First-principles data

[r²SCAN+rVV10] trigonal Ti3NiZn2 (20-21) [P-3m1]: surface energy = 2.19 J/m2
[DFT (r2SCAN)] monoclinic Y2Bi2O7 [P21]: energy of formation = -2.32 eV/atom
[DFT (r2SCAN)] cubic FeRh7 [P4332]: volume = 13.6 Å³/atom
[DFT (r2SCAN)] rhombohedral Sm3ErO6 [R-3] (remark: 4f moments left out): net moment = 0.00 μB/atom
[DFT (r2SCAN)] tetragonal Sm5Ir3 (221) [P4/ncc]: work function = 2.81 eV
[hybrid DFT (HSE06)] monoclinic Ag4CdGe2S7 [Cc]: complexity factor of the holes in HSE06 = 1.9, hole mass in HSE06, in the lightest direction = 1.02 mₑ, hole mass in HSE06, in the heaviest direction = 7.81 mₑ, least vertical distance from the holes' band to the next, near its edge, in HSE06 = 0.04 eV, assured complexity factor of the holes in HSE06 = 1.3, assured density-of-states mass of the holes in HSE06 = 1.96 mₑ
[DFT (r2SCAN)] rhombohedral BaHf(BO3)2 [R-3c], neutral V_O: change of the net moment by a vacancy = 0.00 μB
[DFT (r2SCAN)] orthorhombic Cu2GaTe3 (010) [Imm2]: adsorption energy of H by r2SCAN = 0.24 eV, adsorption energy of CH3 by r2SCAN = 0.71 eV, adsorption energy of H less that of CH3 by r2SCAN = -0.46 eV
[DFT (r2SCAN)] Sr2GeO4 [I4/mmm]: density = 5.70 g/cm³, energy above competing phases = 75 meV/atom, cohesive energy = 5.36 eV/atom
[DFT (r2SCAN)] tetragonal La3Ni2B2N3 [I4/mmm]: volume = 14.1 Å³/atom; vs experiment: volume = 14.38 Å³/atom (diffraction)
[DFT (r2SCAN)] monoclinic Ti8W2Ir [C2/m] (remark: the magnetic order is undecided): net moment = 0.00 μB/atom
[the study of adsorption in HSE06 (starting from r²SCAN+rVV10's structures)] Ag2MgGeSe4 [I-4], (110) surface (remark: at this coverage): adsorption energy of H by HSE06 = 0.94 eV